First-principles data

Crystal & Symmetry & System & Method & Result & experimental value \\
\hline
LaP & P63/mmc & no spin & PBE & cell volume per atom 28.5 Å3/atom & LaP (Fm-3m): volume = 27.34 Å³/atom (diffraction) \\
CsCrBr₃ & C2/c, monoclinic & - & r2SCAN+rVV10 & cell volume per atom 31.3 Å3/atom & CsCrBr3 (P63mc): volume = 32.44 Å³/atom (diffraction) \\
KLaP2S6 & P21 & - & r²SCAN & total magnetic moment per atom 0.00 Bohr magnetons per atom & - \\
Ta₂Be₂B₂H & P-6m2, hexagonal & - & r²SCAN & ΔE_f -0.47 eV per atom & - \\
AgFeF₅ & C2/c, monoclinic & - & a study of an altermagnet's splitting in HSE06 (with r2SCAN+rVV10's k-mesh correction) & average altermagnetic spin splitting (HSE06) 0.022 eV & - \\
SrCoIr & Imma, orthorhombic & - & r²SCAN & ΔE_f -0.05 eV per atom & - \\
YMn₂B₂ & I4/mmm, tetragonal & - & PBE & total magnetic moment per atom 0.00 Bohr magnetons per atom & - \\
H2O & I41/amd & - & r2SCAN+rVV10 & density 1.64 g/cc; decomposition energy ΔE_d (compound minus competing phases) -344 meV/atom; atomisation energy per atom 3.57 eV per atom & density = 1.5 g/cm³ (ice VIII, 110 K); H2O (hexagonal, P63/mmc): cohesive energy = 3.3365 eV per atom (0 K) \\